Calculated properties

Task: estimate the r²SCAN result for tetragonal FeNaAs (P4/nmm, #129) (+2% uniaxial strain parallel to [001]) (remark: doubtful; without LO-TO splitting).
Answer: highest optical phonon frequency at Γ 307 cm-1
In experiments on unstrained FeNaAs (P4/nmm), the highest zone-centre phonon is 281 cm⁻¹ (single crystal, polarised Raman scattering).

Q: What does PET-OMAD-S+D3(BJ) (machine-learned potential) give for orthorhombic GaCuSSe (Pmm2, #25) (-1% biaxial strain parallel to (001))?
A: The volume per atom is 19.0 Å³ per atom.

Q: What does PBE give for tetragonal Zr$_3$Hf$_2$CN$_4$ (I4mm, #107) (+1% uniaxial strain parallel to [110])?
A: The a is 3.259 Å, the c is 22.99 Å, the calculated density is 9.501 g/cm^3, the mean NN distance is 2.273 Å, the minimum distance from Zr to its nearest neighbors is 2.289 Å and the maximum first-shell bond length around zirconium is 2.351 Å.

Task: estimate the r²SCAN result for orthorhombic ordered SnHf$_{0.5}$Ti$_{0.5}$O$_3$ (Amm2, #38).
Answer: computed bandgap energy 2.15 eV

Q: What does vdW-DF give for TaMoP2Cl2 (P-6m2) (pressurized to 1 GPa)?
A: The average DOS within approximately ±0.2 eV of the Fermi level is 0.707 states/eV per atom.

Q: What does r²SCAN give for Cu2VN2Br (P-6m2)?
A: The average DOS within approximately ±0.2 eV of the Fermi level is 0.427 states/eV per atom, the spin polarisation in the vicinity of the Fermi level is 7.12 % and the highest spin magnetic moment among all atomic sites is 0.833 Bohr magnetons.

Task: estimate the PBEsol result for a sheet of Sb2Se2Te (+1.5% biaxial strain in its plane).
Answer: hole effective mass (harmonic mean over directions) 0.489 m₀, strain-induced change in total energy 3.345 meV atom⁻¹ and avg. in-plane σ$_{2D}$ (tension > 0) 1.282 N/m

Q: What does r²SCAN give for monoclinic ordered Ta$_{0.75}$Nb$_{0.25}$NO (Cm, #8)?
A: The electron effective mass is 1.44 m₀.

Task: estimate the PBEsol result for Pt.
Answer: bulk elastic modulus 285 GPa
Measurements on it find a bulk modulus of 278.3 GPa (298 K, isothermal).

Q: What does PBEsol give for cubic Co$_2$Hf (Fd-3m, #227)?
A: The density of states at the Fermi energy is 1.313 states/eV per atom.

Q: What does AM05 give for tetragonal In$_2$CaSi$_2$ (P4mm, #99) (+1% biaxial strain parallel to (001))?
A: The volume per atom is 27.7 Å³ per atom.

Q: What does PBEsol give for Al2AsSb (P4/mmm)?
A: The average DOS within approximately ±0.2 eV of the Fermi level is 0.518 states/eV per atom.

Task: estimate the LDA+U result for KLaTi2O6 (Fm-3m) (on the lattice of KLaHf2O6).
Answer: G$_{VRH}$ 74.20 GPa, isotropic Young's modulus in the Voigt–Reuss–Hill (VRH) scheme 177.3 GPa, elastic modulus C$_{11}$ 176.5 GPa, elastic modulus C$_{12}$ 57.12 GPa and elastic modulus C$_{44}$ 85.82 GPa

Q: What does PET-OMat-S (machine-learned potential) give for monoclinic PtCoTi$_2$Zr$_2$ (C2/m, #12) (-2% biaxial strain parallel to (100))?
A: The strain-induced change in total energy is 9.003 meV atom⁻¹ and the mean biaxial stress (tension positive) is -4.293 GPa.

Q: What does PBEsol give for CsLiO (P63/mmc)?
A: The electron effective mass is 0.46 m₀.

Q: What does r²SCAN give for monoclinic ordered YSc$_{1.5}$In$_{0.5}$N$_3$ (C2/m, #12)?
A: The volume per atom is 12.7 Å³ per atom.

Task: estimate the LDA result for WMoSe4 (P-6m2) (+3.6% biaxial strain in the (0001) plane).
Answer: strain-induced change in total energy 34.35 meV atom⁻¹ and mean biaxial stress (tension positive) 7.665 GPa

Q: What does LDA give for cubic ZrN (uniaxially strained by +1.5% along [001], zero transverse strain)?
A: The average DOS within approximately ±0.2 eV of the Fermi level is 0.333 states/eV per atom and the average band velocity magnitude at E$_F$ is 10.13 10⁵ m/s.

Task: estimate the PBE result for monoclinic ScLuSi$_2$O$_7$ (C2, #5) (-1.5% uniaxial strain parallel to [100]).
Answer: volume per atom 12.2 Å³ per atom

Q: What does HSE06 give for monoclinic TaPO$_5$ (C2/c, #15)?
A: The computed direct band gap is 5.195 eV.

Q: What does PBE give for orthorhombic ordered Zr$_{0.5}$Ti$_{0.5}$O$_2$ (Pmn2$_1$, #31)?
A: The a is 3.929 Å, the unit-cell edge length b is 6.279 Å, the c is 9.368 Å, the calculated density is 2.918 g/cm^3, the mean NN distance is 1.899 Å and the minimum distance from Zr to its nearest neighbors is 1.977 Å.
In experiments on Zr0.5Ti0.5O2 (orthorhombic, Pbcn), the density is 5.15 g/cm³ (theoretical density from unit cell).

Task: estimate the optB86b-vdW result for orthorhombic ordered PbS$_{0.75}$Se$_{0.25}$ (Cmmm, #65) (remark: doubtful: it includes the strain energy of another functional's geometry).
Answer: E − E(I4/mmm ordering) -2.505 meV atom⁻¹

Task: estimate the PBEsol result for tetragonal ordered Sn$_{0.5}$Si$_{0.5}$O$_2$ (I-4, #82) (remark: without LO-TO splitting).
Answer: highest optical phonon frequency at Γ 938 cm-1

Q: What does PBEsol give for trigonal MnTiSr$_2$Te$_6$ (P-3m1, #164)?
A: The calculated density is 6.035 g/cm^3, the mean NN distance is 2.855 Å, the a is 7.392 Å, the c is 6.068 Å and the mean bond length between the Mn site and its 8 nearest neighbours is 2.764 Å.